Calculated properties

At the PBEsol+D3 level, ordered Al0.5In1.5O3 (R3) shows a calculated Eg of 1.83 eV.
According to HSE06@PBE, ordered W0.5Mo0.5Te2 (Pmma) has a calculated Eg of 1.13 eV.
According to PW91, GeCSi14 (Pm) has a calculated Eg of 0.00 eV.
According to LDA, half-Heusler LiMgP (F-43m) has a calculated Eg of 1.42 eV. Measurements on LiMgP (F-43m) find an optical gap of 2.43 eV (taken as a direct gap, at an unstated temperature).
At the PBEsol level, the (11-20) face of FeMo2 (P-3m1) (t_film = 8.7 Å) shows a calculated Eg of 0.00 eV.
According to HSE06@PBE, SnSi2 (I-4m2) has a calculated Eg of 0.81 eV.
At the revPBE+D3(BJ) level, the (110) surface of Ag (Fm-3m) (8.5 Å film) shows a calculated Eg of 0.00 eV. Experiment gives bulk Ag (Fm-3m) a band gap of 0 eV (a metal, no gap).
At the HSE06@PBE level, the (001) surface of Cs2Se (Pnma) (21.4 Å film) shows a calculated Eg of 2.37 eV.
According to PBE, the (10-10) face of LiAg (P63/mmc) (t_film = 10.2 Å) has a calculated Eg of 0.00 eV.
At the PBEsol level, the (110) face of LuYOsAg (F-43m) (t_film = 7.2 Å) shows a calculated Eg of 0.00 eV.
At the LDA (VWN) level, VPt3 (Pm-3m) shows a calculated Eg of 0.00 eV.
According to HSE06, ordered AlAs0.75P0.25 (Pm) has a calculated Eg of 0.76 eV.
According to GW (G0W0@PBE), InGaAl4P6 (P3m1) has a calculated Eg of 1.82 eV.
According to LDA, a 2D sheet of MoSTe (R3m) (1 layer thick) has a calculated Eg of 1.09 eV.
At the PBE0 level, ScGe2NbO8 (I-4m2) shows a calculated Eg of 5.59 eV.
At the PBEsol level, Mg3AlGaO6 (Cm) shows a calculated Eg of 3.00 eV.
According to HSE06@PBE, the (11-20) face of BaMgC2O6 (R-3m) (t_film = 10.1 Å) has a calculated Eg of 5.93 eV.
According to HSEsol, a sheet of Sb2Se2Te (R-3m) (3 layers) has a calculated Eg of 0.57 eV.
According to GW (G0W0@PBE), NaLiNb2O6 (R3) has a calculated Eg of 4.62 eV.
At the PBE level, the (010) surface of HfZr2Ni3Al3 (Amm2) (11.9 Å film) shows a calculated Eg of 0.00 eV.
According to LDA, NaCl-type scandium monobismuthide has a calculated Eg of 0.00 eV.
At the PBE level, Sc2SiGeO7 (Cm) shows a calculated Eg of 4.38 eV.
According to PBE, PbSnSeTe (R3m) (remark: doubtful: the gap is so narrow that the bands may be crossed or inverted) has a calculated Eg of 0.11 eV.
According to WC, the (110) surface of TaNbC2 (P4/mmm) (6.7 Å film) has a calculated Eg of 0.00 eV.
According to HSE06@PBE, the (001) face of baddeleyite-type TaNO (t_film = 7.7 Å) has a calculated Eg of 3.16 eV. In the lab, bulk TaNO (P21/c) shows a band gap of 2.4 eV (powder, diffuse reflectance).
According to r2SCAN, the (010) face of MgZn2O3 (Imm2) (t_film = 9.7 Å) has a calculated Eg of 2.24 eV. As measured, MgZn2O3 (alloy, P63mc) has a band gap of 3.99 eV (film, optical transmission).
According to HSE06, Cs2ScInF6 (Fm-3m) has a calculated Eg of 5.15 eV.
At the revTPSS level, a 2D sheet of tungstenite (tungsten disulphide) (P63/mmc) (number of layers: 4) shows a calculated Eg of 1.17 eV. Measurements on WS2 (P63/mmc) find an optical gap of 2.01 eV (nanostructure, 1 layer, photoluminescence).
At the PBE level, the (11-20) surface of NaBiS2 (R-3m) (8.1 Å film) shows a calculated Eg of 1.87 eV. Experiment gives NaBiS2 (alloy, Fm-3m) a band gap of 1.4 eV (nanostructure, optical absorption).
According to LDA, Ti3VC2N2 (C2/m) has a calculated Eg of 0.00 eV.
According to HSE06@PBE, the (100) face of GeZrO4 (Cmmm) (t_film = 13.1 Å) has a calculated Eg of 2.81 eV.
At the r2SCAN level, Mg2AsI (R3m) shows a calculated Eg of 1.19 eV.